Simulation summary

GGA-PBE run on CsPd2Si2 (cesium palladium silicide) (I4/mmm) finished: density = 5.19 g/cc, cohesive energy = 3.79 eV/atom, DOS at the Fermi level = 0.45 per eV per atom
VASP (PBEsol with hybrid band edges) run on Cd- and Te-doped GaSe (N_Cd = 10^17.3 cm⁻³, N_Te = 10^19.5 cm⁻³, T_growth = 750 °C, anion share = 1) (remark: in holes, at the solubility limit) finished: log₁₀(doping limit/cm⁻³) = 16.39
HSE06 hybrid DFT run on CuIn5Se8 (copper indium selenide) (P-42m) finished: calculated minimum direct band gap = 1.13 eV; vs measured: CuIn5Se8 (P-42m): band gap = 1.32 eV (film)
r2SCAN meta-GGA run on CaSm2CF4 (R-3m) finished: E_f = -3.23 eV/atom
r2SCAN meta-GGA run on Er-Y-Ir compound ErYIr2 (Fm-3m) (remark: 4f moments left out; the magnetic order is undecided) finished: total magnetic moment per atom = 0.00 μB per atom
r²SCAN+rVV10 run on Ce2N2Po (C2/m) finished: E_f = -1.68 eV/atom
r²SCAN+rVV10 run on Si2O3S (Ima2) finished: calculated minimum direct band gap = 5.28 eV
r²SCAN+rVV10 run on PbSi2O6 (P4_2/mnm) finished: V/N = 9.6 Å³/atom
r2SCAN meta-GGA run on MgNbF6 (P4/m) finished: density = 3.15 g/cc, decomposition energy (negative if stable) = 69 meV/atom, cohesive energy = 5.10 eV/atom, DOS at the Fermi level = 0.14 per eV per atom
GGA-PBE run on PaAs2 (protactinium arsenide) (P4/nmm), (001)-oriented surface finished: specific surface energy = 0.65 J/m2
r²SCAN+D4 run on LuOI (P4/nmm) finished: density = 7.67 g/cc, decomposition energy (negative if stable) = -80 meV/atom
r2SCAN meta-GGA run on β-ZrSi (Cmcm) finished: V/N = 17.6 Å³/atom; vs measured: volume = 17.49 Å³/atom (diffraction)
r²SCAN+rVV10 run on Tl3VS4 (I-43m) finished: V/N = 26.4 Å³/atom; vs measured: volume = 26.41 Å³/atom (diffraction)
r2SCAN meta-GGA run on YCu2P2 (yttrium copper phosphide) (P-3m1) finished: total magnetic moment per atom = 0.00 μB per atom
GGA-PBE run on NaCl-type ScSb finished: V/N = 25.5 Å³/atom; vs measured: volume = 25.14 Å³/atom (diffraction)
r2SCAN meta-GGA run on KIr2Ge2 (potassium iridium germanide) (I4/mmm) finished: density = 9.57 g/cc, cohesive energy = 4.93 eV/atom, DOS at the Fermi level = 0.40 per eV per atom
r2SCAN meta-GGA run on ScPS (Pnma) finished: E_f = -1.51 eV/atom
Our DFT code (PBEsol) run on Si: silicon with 1 B added and 4 Si removed, in charge state −2, structure fa9555 finished: energy referenced to the starting point = -0.25 eV
r2SCAN meta-GGA run on MgO: MgO with 2 B, 1 C and 1 O added, and 2 Mg removed, in charge state +1, structure 1d65e1 finished: energy referenced to the starting point = -0.78 eV
vdW-DF3-opt2 run on AsSeI (P6_3mc) finished: calculated band gap = 1.17 eV
VASP (PBEsol) run on B-doped Si with a doping level of 10^19.8 cm⁻³ and a growth temperature of 1000 °C finished: log₁₀ of the free-hole density nh in cm⁻³ = 19.80, μ − μ_sat = -0.0340 eV
r2SCAN meta-GGA run on NiThN2 (P4/mmm), neutral N vacancy finished: change in net magnetic moment per vacancy = 0.00 Bohr magnetons
r2SCAN meta-GGA run on Bi2Ge3O9 (P6_3/m) finished: density = 6.16 g/cc, decomposition energy (negative if stable) = 21 meV/atom, cohesive energy = 4.63 eV/atom
r2SCAN meta-GGA run on NaLa5H5S4 (R3m), (0001) surface, another cut finished: specific surface energy = 0.83 J/m2